InGa2AlAs4(11-20) surface [R3m], 8.3 Å thin film / DFT-PBE / E_vac − E_CBM 3.90 eV
SrAu2O4 [I41/a] / MACE-MPA-0 (machine-learned potential) / formation energy -1.21 eV per atom
GaCl2(001) surface [Pnna], 14.2 Å thin film / DFT-PBEsol / E_vac − E_CBM 3.44 eV
RuIr(001) surface [Pmmn], 9.5 Å thin film / rev-vdW-DF2 / near-Fermi-level density of states (DOS, window half-width ≈ 0.2 eV) 1.409 states/eV per atom
Cu3Sn [Pmmn], (100) surface, 8.7 Å film / DFT-PBEsol / E_vac − EF 4.64 eV
In2GaP3(010) surface [Imm2], 18.2 Å thin film / DFT-PBEsol / ionisation energy 5.07 eV
WZrSi2, (010) film, about 10 Å thick (on the ordered crystal's own axes), with Ta for the outermost Zr / PBE+SOC / near-Fermi-level density of states (DOS, window half-width ≈ 0.2 eV) 0.871 states/eV per atom
ZrSnSe4, isolated sheet / PET-MAD-S 1.6 (machine-learned potential) / formation energy -0.94 eV per atom
KYSO [P2/m] / HSE06@PBE / calculated band gap 3.38 eV
HfTa2Si6(001) surface [C222], 19.9 Å thin film / DFT-PBE / calculated band gap 0.00 eV
Al5P2As3(100) surface [I-4m2], 7.9 Å thin film / DFT-HSE06 / calculated band gap 1.90 eV
CrNiTe2, (11-20) film, about 8 Å thick, with Se for the outermost Te / DFT-PBEsol / E_vac − EF 4.87 eV
InS [P63/mmc] / PBE0@PBE (remark: doubtful: the k-mesh, or the interpolation on it, may be too coarse) / calculated Eg (direct) 2.281 eV; vs experiment: InS (Pnnm): smallest direct gap 2.45 eV (single crystal, 290 K, electroreflectance)
rock salt CdS, substitutional mercury impurity at the cadmium site (Hg_Cd), 1-in-16 replacement / DFT (LDA) (remark: doubtful: it includes the strain energy of another functional's geometry) / substitutional energy 0.93 eV
Ga2PSb [P-4m2], neutral Ga-on-Sb antisite, under +1% of biaxial strain in the (001) plane, 32-atom cell, from the pure elements / DFT-PBEsol / formation energy E_f 1.15 eV
CdZnCl4 [C2/m], isolated sheet, 1 monolayer / PBE+D3(BJ) / average nearest-neighbor distance 2.511 Å / geometric thickness (center to center of the outermost atoms) 2.883 Å / lattice parameter along the a axis 3.680 Å / lattice parameter b 6.432 Å